{"compound": "CrNiCo4Al2", "space_group": "R-3m", "method": "LDA+SOC", "theoretical energy gap [eV]": 0.0}
{"compound": "Pd9FeTi2", "space_group": "P4/mmm", "method": "DFT (PBEsol)", "magnetic moment per atom [μ_B/atom]": 0.4}
{"compound": "Y4La", "space_group": "R-3m", "method": "hybrid DFT (HSE06)", "remark": "without LO-TO splitting", "highest-frequency Γ mode without LO–TO splitting [1/cm]": 132}
{"compound": "Nb2Ta2CN3", "space_group": "Cm", "method": "DFT (r2SCAN)", "mean atomic volume [Å^3/atom]": 11}
{"compound": "Hg3BeS4", "space_group": "P-43m", "system": "pressurized to 1 GPa", "method": "DFT (LDA)", "m_e* [m₀]": 0.08}
{"compound": "NbPbNO2", "space_group": "P4/mmm", "system": "pressurized to 6 GPa", "method": "DFT (LDA)", "mean atomic volume [Å^3/atom]": 13}
{"compound": "ZnRu4Hf3", "space_group": "R-3m", "system": "biaxial ε_∥ = +2%, (0001) plane", "method": "hybrid DFT (HSE06)", "theoretical energy gap [eV]": 0.0}
{"compound": "TiMnCrO6", "space_group": "P312", "system": "+1.2% shear strain between [0001] and [1-100]", "method": "hybrid DFT (HSE06)", "remark": "not the ground state", "largest local magnetic moment (spin contribution) [μ_B]": 2.910}
{"compound": "Zn3CoMg2", "space_group": "R-3m", "method": "AM05", "near-Fermi-level density of states (DOS, window half-width ≈ 0.2 eV) [states/eV per atom]": 0.516}
{"compound": "Ga2Y3Mg", "space_group": "P4/mmm", "method": "DFT (r2SCAN)", "mean atomic volume [Å^3/atom]": 24}
{"compound": "Fr2NiH4", "space_group": "I4/mmm", "system": "on the lattice of Fr2PtH4", "method": "PET-MAD-S 1.6 (machine-learned potential)", "elastic modulus C44 [GPa]": 3.69, "ν (Hill average)": 0.272, "longitudinal sound speed in the polycrystalline material [km/s]": 1.878, "transverse elastic wave velocity in the polycrystal [km/s]": 1.051, "Debye characteristic temperature from elastic data [K]": 115.4}
{"compound": "CuAlSiO4", "space_group": "I-4", "method": "DFT (PBEsol)", "remark": "doubtful", "average ε_∞": 3.334, "mean long-wavelength refractive index": 1.826}
{"compound": "TiRaSeO6", "space_group": "P312", "system": "pressurized to 6 GPa", "method": "DFT (r2SCAN)", "lattice parameter a [angstrom]": 5.030, "c lattice constant [angstrom]": 5.738, "mass per unit volume [g/cm3]": 5.928, "average nearest-neighbor distance ⟨d_NN⟩ [angstrom]": 1.913, "average distance from the Ti site to its 6 nearest neighbors [angstrom]": 1.948}
{"compound": "WSc2", "space_group": "I4/mmm", "method": "r2SCAN+SOC", "remark": "doubtful: it includes the strain energy of another functional's geometry", "formation energy [eV per atom]": 0.3}
{"compound": "PbZrSn2O6", "space_group": "P4mm", "method": "mTASK", "remark": "doubtful", "hole effective mass m_h* harmonically averaged over directions [m₀]": 0.824}
{"compound": "SiSe2", "space_group": "P6322", "method": "PBEsol0", "theoretical lowest direct band-gap energy E_dir [eV]": 2.128}
{"compound": "CdZn3O4", "space_group": "Cm", "method": "DFT (LDA)", "remark": "doubtful: the gap is so narrow that the bands may be inverted", "m_e* [m₀]": 0.07}
{"compound": "HfGa2-type Al2Ti", "system": "biaxial ε_∥ = +2%, (001) plane", "method": "MEAM (force field)", "strain energy E_s [meV/atom]": 8.013, "direction-averaged in-plane stress σ_ip (positive for tension) [GPa]": 3.758}
{"compound": "NbTiS2Se2", "space_group": "R3m", "system": "at 3 GPa", "method": "rev-vdW-DF2", "theoretical energy gap [eV]": 0.0}
{"compound": "In4GeBi2Te", "space_group": "I-42m", "method": "SG4", "theoretical energy gap [eV]": 0.0}
{"compound": "TaTiCo6", "space_group": "Pmm2", "system": "+2% biaxial strain in the (001) plane, other dimensions held", "method": "EAM (force field)", "strain energy E_s [meV/atom]": 11.99, "direction-averaged in-plane stress σ_ip (positive for tension) [GPa]": 7.295}
{"compound": "C18H18Br2N2O2", "space_group": "P-1", "system": "pressurized to 1 GPa", "method": "HSE06+D3(BJ)", "mean atomic volume [Å^3/atom]": 9, "observed": "C18H18Br2N2O2 (P-1) at ambient pressure: volume = 10.70 Å³/atom (296 K, diffraction)"}
{"compound": "AlRu6Ni", "space_group": "P4/mmm", "method": "hybrid DFT (HSE06)", "near-Fermi-level density of states (DOS, window half-width ≈ 0.2 eV) [states/eV per atom]": 0.860}
{"compound": "PtCuI6", "space_group": "C2/m", "method": "rev-vdW-DF2", "formation energy [eV per atom]": -0.4}
{"compound": "TiNb3Ga4", "space_group": "Pmm2", "method": "PET-OMat-S (machine-learned potential)", "bulk elastic modulus [GPa]": 141}
{"compound": "Zn4AuLi3Pd4Ba4", "space_group": "R3m", "method": "DFT (r2SCAN)", "mean atomic volume [Å^3/atom]": 24}
{"compound": "LiNi2Mn", "space_group": "Fm-3m", "system": "cell parameters taken from MnPd2Li", "method": "PBEsol+DMFT", "theoretical energy gap [eV]": 0.0}
{"compound": "VW3Se8", "space_group": "P-6m2", "system": "biaxial ε_∥ = -0.8%, (10-10) plane", "method": "rev-vdW-DF2", "near-Fermi-level density of states (DOS, window half-width ≈ 0.4 eV) [states/eV per atom]": 0.207, "electron spin polarization in an energy window around E_F [%]": -11.06, "largest local magnetic moment (spin contribution) [μ_B]": 0.813, "strain energy E_s [meV/atom]": 1.059, "direction-averaged in-plane stress σ_ip (positive for tension) [GPa]": -0.966}
{"compound": "Mg2TaN3", "space_group": "C2/c", "system": "-1.5% uniaxial strain along [010]", "method": "mBEEF", "m_e* [m₀]": 0.64}
{"compound": "Cu4CoNb", "space_group": "F-43m", "method": "hybrid DFT (HSE06)", "remark": "doubtful: a missing or small moment may come from starting with too little spin, or none", "bulk elastic modulus [GPa]": 179}
{"compound": "TiO2", "space_group": "I41/a", "system": "cell parameters taken from NbO2", "method": "DFT (r2SCAN)", "hole effective mass m_h* harmonically averaged over directions [m₀]": 2.051, "ω_max(Γ) of the simulation cell [1/cm]": 775.4, "observed": "unstrained TiO2 (anatase, I41/amd): hole mass = 0.8 m_e (298 K)"}
{"compound": "Mo2CrO8", "space_group": "P-3m1", "system": "cell parameters taken from WMo2O8", "method": "r2SCAN+rVV10", "reflectance R at λ = 589 nm [%]": 12.95, "refractive index at 589 nm": 2.120, "k at 589 nm": 0.082, "refractive index at 193 nm": 1.633, "k at 193 nm": 0.851}